First-principles data

1. InCu2La [#225], -1.5% uniaxial strain along [111]: WC (remark: without LO-TO splitting) top zone-centre optical mode 175 cm^-1
2. rock-salt niobium monocarbide [#225]: MEAM (force field) (remark: without LO-TO splitting) top zone-centre optical mode 530 cm^-1 [lab value: zone-centre TO phonon = 17 THz, or 567 cm⁻¹ (zone-centre optical mode, TO and LO not distinguished)]
3. Hg3Cd3S5Se [#156]: MACE-MPA-0 (machine-learned potential) (remark: without LO-TO splitting) top zone-centre optical mode 269 cm^-1
4. Ru4Ge3C [R3], +0.5% uniaxial strain along [0001]: PBE (remark: without LO-TO splitting) top zone-centre optical mode 590 cm^-1
5. ReO3-type tungsten(VI) oxide, -1.5% uniaxial strain along [110]: PBEsol (remark: without LO-TO splitting) top zone-centre optical mode 590 cm^-1
6. GaInSbAs [#160]: PBE (remark: without LO-TO splitting) top zone-centre optical mode 207 cm^-1
7. InCuGa2O4 [P-6m2]: r²SCAN (remark: without LO-TO splitting) top zone-centre optical mode 730 cm^-1
8. wurtzite indium(III) antimonide: PBEsol (remark: without LO-TO splitting) top zone-centre optical mode 174 cm^-1 [lab value: InSb (F-43m): highest zone-centre phonon = 179.5 cm⁻¹ (300 K, THz-TDS and far-FTIR reflectivity)]